* orthorhombic MnCu2GeS2Te2 [Fmm2]: DFT-r2SCAN (remark: without LO-TO splitting) top optical phonon 310 cm⁻¹
* hexagonal AlNaAsH [P6_3mc], -1% uniaxial deformation along [11-20]: DFT-PBEsol (remark: without LO-TO splitting) top optical phonon 1604 cm⁻¹
* orthorhombic ordered Mg0.25Cd0.5Hg0.25Se [Pmm2]: DFT-r2SCAN (remark: without LO-TO splitting) top optical phonon 283 cm⁻¹
* monoclinic AlB3P3As [Pm]: DFT-PBEsol (remark: without LO-TO splitting) top optical phonon 761 cm⁻¹
* tetragonal Hf4CN2 [I4/mmm]: PET-OMat-S (machine-learned potential) (remark: without LO-TO splitting) top optical phonon 642 cm⁻¹
* RbNa2P [Pmmn], on the lattice of CsNa2P: PET-OMAD-S (machine-learned potential) (remark: without LO-TO splitting) top optical phonon 217 cm⁻¹
* Sr2AuP [R3m]: optB88-vdW (remark: without LO-TO splitting) top optical phonon 225 cm⁻¹
* trigonal GaBP2 [P3m1]: PET-OMat-S (machine-learned potential) (remark: without LO-TO splitting) top optical phonon 716 cm⁻¹
* K2RbScI6 [R3], on the lattice of K2RbYI6: DFT-r2SCAN (remark: without LO-TO splitting) top optical phonon 191 cm⁻¹
* monoclinic Si6GeCSn4 [C2], (001) plane strained biaxially by +2.4%: DFT-PBEsol (remark: without LO-TO splitting) top optical phonon 559 cm⁻¹
* BeO [P42/mnm]: PET-MAD-S 1.6 (machine-learned potential) (remark: without LO-TO splitting) top optical phonon 995 cm⁻¹ [expt.: BeO (bromellite, P63mc): highest zone-centre phonon 1097 cm⁻¹ (Raman)]
* AgZnSbO4 [I-4]: DFT-PBEsol (remark: without LO-TO splitting) top optical phonon 706 cm⁻¹
* tetragonal ZnPbTe2 [P-4m2], with the lattice vectors of HgZnTe2: DFT-PBEsol (remark: without LO-TO splitting) top optical phonon 229 cm⁻¹
* L12 Pd3Ti [Pm-3m], (001) plane strained biaxially by -2%: DFT-HSE06 (remark: without LO-TO splitting) top optical phonon 234 cm⁻¹
* tetragonal Ag2Pd4La [I4/mmm]: PET-OMAD-S (machine-learned potential) (remark: without LO-TO splitting) top optical phonon 229 cm⁻¹
* monoclinic Bi3AuNi [P2_1/m], +6.75% shear, axes [010] and [001]: MACE-MPA-0 (machine-learned potential) (remark: without LO-TO splitting) top optical phonon 175 cm⁻¹
* tetragonal ordered HfSi0.75Ge0.25S [I-42m], with the lattice vectors of Nb4Si3GeS4: rVV10 (remark: without LO-TO splitting) top optical phonon 418 cm⁻¹
* triclinic AlTlZnSe3Te [P1], biaxially strained by -1.5% in the (001) plane, cell otherwise fixed: B3LYP (remark: without LO-TO splitting) top optical phonon 346 cm⁻¹
* 4H-SnS2 [P63mc], +2.25% shear strain between [1-100] and [11-20]: optB88-vdW (remark: without LO-TO splitting) top optical phonon 334 cm⁻¹ [expt.: unstrained SnS2 (P-3m1): highest zone-centre phonon 339 cm⁻¹ (single crystal, room-temperature far-infrared reflectivity)]
* monoclinic ordered AgBr1.5Cl0.5 [Pm]: rVV10 (remark: without LO-TO splitting) top optical phonon 212 cm⁻¹
* hexagonal BiIn2 [P6_3/mmc]: DFT-HSE06 (remark: without LO-TO splitting) top optical phonon 99 cm⁻¹
* LiCaAs [P-6m2]: WC (remark: without LO-TO splitting) top optical phonon 449 cm⁻¹
* tetragonal AgLiB2Te4 [I-4]: MACE-MPA-0 (machine-learned potential) (remark: doubtful: it relaxed to a cell whose proportions differ from the given one's by over 8%; without LO-TO splitting) top optical phonon 422 cm⁻¹
* Ru2Ge3 [P-4c2], +1.5% biaxial strain in the (001) plane: PET-OMat-S (machine-learned potential) (remark: without LO-TO splitting) top optical phonon 300 cm⁻¹